Computed values

monoclinic Cu2InGaO4 (space group C2/m, No. 12) by r2SCAN+rVV10 (remark: doubtful) -> hole effective mass m_h* harmonically averaged over directions 2.897 m0
cubic LaYIr4 (space group F-43m, No. 216) by SevenNet-0 (machine-learned potential) -> incompressibility 179 GPa
monoclinic PbZn3Se2Te2 (space group Cm, No. 8) by DFT (PBEsol) -> mass density 7.028 g cm⁻³, avg. NN distance r_NN 2.613 Å, a-axis lattice constant 13.27 Å, b 3.831 Å, c lattice constant 7.617 Å, lattice angle β of the conventional cell 94.83 degrees
C2N2 (space group Pbca), at 2 GPa by r2SCAN+D3(BJ) (remark: without LO-TO splitting) -> top zone-centre optical mode 2410 cm⁻¹; vs lab value: C2N2 (Pbca) at ambient pressure: highest zone-centre phonon 2340 cm⁻¹ (20 K, Raman spectroscopy)